DFT (PBEsol) run on Al4CdCuO8 [F-43m] finished: maximum atom-resolved spin moment = 0.562 μB
r2SCAN meta-GGA run on 3R-silver indium oxide (remark: without LO-TO splitting) finished: highest phonon wavenumber at q = 0 (without LO–TO splitting) = 610 cm⁻¹ [measured: highest zone-centre phonon 614 cm⁻¹ (3-layer polytype, powder, Raman)]
DFT (PBEsol) run on ordered AlAs0.5Sb0.5 [P-4m2], lattice parameters set to Ga2AsSb values finished: lowest q = 0 optical phonon frequency ν_opt (minus sign if imaginary) = 70.39 cm⁻¹
DFT (PBEsol) run on Ba2O6PbSn [Fm-3m] finished: isotropic aggregate V_P = 5.502 km s⁻¹, polycrystalline shear wave velocity = 3.198 km s⁻¹, Debye temperature derived from elastic moduli = 429.7 K
MS2 run on AlAs2Ga2P [Cm] (remark: doubtful) finished: conduction-band effective mass = 0.36 mₑ
DFT (PBEsol) run on Mg4ZnO5 [I4/m], +2% biaxial strain in the (001) plane, other dimensions held finished: conduction-band effective mass = 0.31 mₑ
DFT-LDA run on SbNiS3 [C2/m] finished: calculated band gap = 0.0 eV
DFT (PBEsol) run on ordered Na0.75Li0.25S [P3m1], +2% equibiaxial strain in (0001) finished: volume per atom = 21 A^3/atom